compound; space group; case; experimental value; method; remark; result
trigonal Ti2HfS6; P-31m; -; -; DFT (LDA); -; theoretical band gap 0.00 eV
AlSc2In; Cmcm; -; -; r2SCAN+rVV10+SOC; -; volume per atom 20.6 Å3/atom
rhombohedral Zn7S2Se2Te3; R3m; -; -; DFT-r2SCAN; -; reciprocal of the direction-averaged inverse hole effective mass 0.321 m0
K2MnCl4Br2; I4/mmm; -; -; DD-r2SCANH; -; magnetic moment 0.33 μB per atom
tetragonal In3HfLi2; P4/mmm; -; -; DFT-PBEsol; -; volume per atom 19.0 Å3/atom
orthorhombic IrTi2Si5; C222; -; -; DFT-PBEsol; -; Debye characteristic temperature from elastic data 491.8 K
trigonal Zn5HgTe6; P3m1; -; -; PBE0; -; theoretical minimum vertical band gap 1.995 eV
trigonal Ti4CAs2N; P-3m1; -; -; mBEEF; -; ΔEf -1.17 eV atom⁻¹
chalcopyrite MgSiP2; -; -1% uniaxial strain along [110]; -; DFT-PBEsol; -; "strain energy 0.463 meV per atom; uniaxial tensile stress (negative in compression) -0.720 GPa"
cubic InLiC; F-43m; -; -; PBEsol+D3(BJ); -; volume per atom 12.4 Å3/atom
tetragonal CaSrCl4; P4/mmm; 1 + 1 superlattice; -; PET-MAD-S 1.6 (machine-learned potential); -; ΔEf -2.79 eV atom⁻¹
rhombohedral Al2CaP2; R-3m; -; -; DFT-HSE06; -; theoretical band gap 0.84 eV
trigonal Ba2H3Br; P-3m1; -; -; HSE06+BSE; -; n at 589 nm including e–h interaction 2.264
rhombohedral Cd5SSe3Te; R3m; -; -; DFT-PBEsol; -; "wavenumber of the lowest-lying optical phonon at the Brillouin zone centre (negative if imaginary) 21.67 cm⁻¹; lattice thermal conductivity (κxx + κyy + κzz)/3 at 300 K 4.390 W m-1 K-1; 300 K lattice thermal conductivity (LTC) transverse to the c axis 4.674 W m-1 K-1; κl,avg (300 K, no isotope scattering) 4.457 W m-1 K-1"
zincblende BeTe; -; +0.5% biaxial strain in the (111) plane; unstrained BeTe (zincblende, F-43m): hole mobility 20 cm²/(V s) (298 K); PBEsol on HSE06 bands + SOC; -; "isotropic average of the electron mobility at T = 300 K 358.3 cm²/(V s); average in-plane electron mobility at 300 K (strain plane) 365.8 cm²/(V s); μn (300 K, normal to strain plane) 343.5 cm²/(V s); one-third of the trace of the hole mobility tensor at 300 K 509.9 cm²/(V s); average hole drift mobility in the plane of strain at 300 K 403.6 cm²/(V s); component of the hole mobility tensor normal to the strained plane at 300 K 722.5 cm²/(V s)"
cubic InAuIrHf; F-43m; -; -; DFT-PBEsol; -; ΔEf -0.44 eV atom⁻¹
tetragonal ScBaGeF; P4/nmm; -1% biaxial strain in the (110) plane; -; DFT-r2SCAN; doubtful; static dielectric constant ε0 17.8
tetragonal La2O3; P42/mcm; -; La2O3 (Ia-3): volume 18.62 Å³/atom (diffraction); PET-MAD-S 1.6+D3(BJ) (machine-learned potential); -; volume per atom 18.4 Å3/atom
orthorhombic CuPt2Ge; Cmmm; -; -; DFT-r2SCAN; -; wavenumber of the lowest-lying optical phonon at the Brillouin zone centre (negative if imaginary) -68.53 cm⁻¹
cubic Al2Pd; Fm-3m; +1.2% biaxial strain in the (001) plane; -; DFT-HSE06; -; theoretical band gap 0.00 eV
tetragonal CdNaPTe4; I-4; -; -; DFT-HSE06; -; theoretical band gap 1.65 eV
rhombohedral Mg2Mn3STe4; R3m; -; -; DFT-HSE06; not the ground state; magnetic moment 1.50 μB per atom
hexagonal SnCuAs; P63mc; -; -; DFT-HSE06; -; average DOS within approximately ±0.2 eV of the Fermi level 0.290 states/eV per atom
rhombohedral InCsBr2; R-3m; -; -; DFT-PBEsol; without LO-TO splitting; ω_max(Γ) 89 cm⁻¹
MgZn4Se3Te2; Cm; -; -; PBEsol+D3; -; CBM effective mass 0.11 m0
TiAu4; I4/m; +2.4% biaxial strain in the (110) plane; -; EAM (force field); -; wavenumber of the lowest-lying optical phonon at the Brillouin zone centre (negative if imaginary) 68.84 cm⁻¹
monoclinic ThCdK2S4; P2/m; -; -; PET-MAD-S 1.6+D3(BJ) (machine-learned potential); -; "GH 24.49 GPa; VRH-averaged elastic modulus E 62.30 GPa; highest zone-center phonon frequency of the computed cell 315.9 cm⁻¹; VRH Poisson's ratio 0.272; isotropic aggregate VP 4.215 km s⁻¹; transverse elastic wave velocity in the polycrystal 2.360 km s⁻¹"
monoclinic Cd3STeSe; Cm; -; -; TM; -; ΔEf -0.46 eV atom⁻¹
monoclinic BiYNa2Se4; P2/m; -; -; DFT-PBEsol; -; static dielectric constant ε0 21.5
monoclinic AgLuS2; C2; -; -; PET-OMat-S+D3(BJ) (machine-learned potential); -; ΔEf -1.43 eV atom⁻¹
orthorhombic S; C2221; -; S (orthorhombic, Fddd): band gap 2.6 eV; rMGGAC; -; theoretical band gap 2.22 eV
hexagonal-diamond Ge; P63/mmc; +2.4% biaxial strain in the (0001) plane, other dimensions held; -; DFT-r2SCAN; -; "average nearest-neighbor distance 2.485 Å; shortest Ge–neighbor distance in the first coordination shell 2.485 Å; longest center-to-vertex distance in the Ge coordination polyhedron 2.498 Å"